Computed values

delafossite-type TaCuN2 ((10-10) in-plane biaxial strain of -1.6%) was studied in DFT-r2SCAN, where its calculated band gap equals 0.66 eV. Measurements on unstrained TaCuN2 (delafossite, R-3m) find a band gap of 1.5 eV (powder, diffuse reflectance).
AgZn2GaO4 (space group P2/m) (+2.4% uniaxial strain along [001]) was studied in HSE06@PBE, where its calculated band gap equals 1.84 eV.
W2MoVS8 (space group Pmm2) was studied in vdW-DF-cx, where its calculated band gap equals 0.00 eV.
A two-dimensional crystal of ZrTe5 (ε_biax = +2.25% in plane) was studied in DFT-HSE06 (remark: doubtful: the step to a band edge, which was taken from another method's bands, may not hold here), where its calculated band gap equals 0.00 eV.
Within DFT-PBE, Mo2TaC3 (space group #187) (uniaxial strain ∥ [0001]: +1.6%, transverse dimensions constant) is found to have a calculated band gap of 0.00 eV.
A two-dimensional crystal of BiSbN2F2 (in the BiAsN2F2 lattice) was studied in HSE06+D3(BJ), where its calculated band gap equals 2.55 eV.
Within AM05, Sb2TaOsO8 (space group #82) is found to have a calculated band gap of 0.00 eV.
Within B3LYP, FeSi-type OsSi (space group P213) (-2% biaxial strain in the (111) plane) is found to have a calculated band gap of 1.42 eV. When unstrained OsSi (cubic FeSi type, P213) is measured, the band gap is 0.34 eV (300 K).
HfTiSe4 (space group Pc) was studied in HSE03, where its calculated band gap equals 0.73 eV.
Within r2SCAN+rVV10, ZrTiN2I2 (space group Pmm2) (-0.8% uniaxial strain along [100]) is found to have a calculated band gap of 0.67 eV.
Within DFT-PBE, C40 VSi2 (space group #181) (-4.5% [11-20] uniaxial strain) is found to have a calculated band gap of 0.00 eV. Experiment gives unstrained VSi2 (P6222) a band gap of 0 eV (a metal, no gap).
CuCoTi2 (space group #99) was studied in DFT-PBEsol, where its calculated band gap equals 0.00 eV.
α-CsCl (space group Pm-3m) (+1.5% biaxial strain in the (110) plane) was studied in GW (G0W0 from PBE), where its calculated band gap equals 7.39 eV. When unstrained CsCl (CsCl type, Pm-3m) is measured, the band gap is 8.3 eV (mostly low-temperature values).
Si5C3 (space group Pm) (+2% uniaxial strain along [100]) was studied in GFN1-xTB (tight binding), where its calculated band gap equals 0.00 eV.
rock-salt TiB (space group #225) was studied in optB88-vdW, where its calculated band gap equals 0.00 eV. Experiment gives TiB (Pnma) a band gap of 0 eV (a metal, no gap).
Mo2SeTe3 (space group P3m1) (+1.6% uniaxial strain along [0001], other dimensions held) was studied in GW (G0W0 from PBEsol), where its calculated band gap equals 1.01 eV.
PtCoFeMn (space group #38) was studied in DFT-PBEsol, where its calculated band gap equals 0.00 eV.
Within DFT-PBEsol, AlYIn2N4 (space group #82) is found to have a calculated band gap of 1.17 eV.
Zn2SrGe2 (space group #139) (at 1 gigapascals) was studied in DFT (LDA), where its calculated band gap equals 0.00 eV. As measured, Zn2SrGe2 (I4/mmm) at ambient pressure has a band gap of 0 eV (metallic, no gap).
Within HSE06@PBE, a two-dimensional crystal of ordered InSe0.5S0.5 is found to have a calculated band gap of 2.60 eV.
Within DFT-r2SCAN, W2MoReS8 (space group Imm2) is found to have a calculated band gap of 0.00 eV.
PbTlLi2 (space group #225) was studied in DFT-PBE, where its calculated band gap equals 0.00 eV.
AsGaSe2Te (space group #160) was studied in PBE+D3(BJ), where its calculated band gap equals 0.00 eV.
Ni3Pd3CoMn (space group #25) was studied in PW91, where its calculated band gap equals 0.00 eV.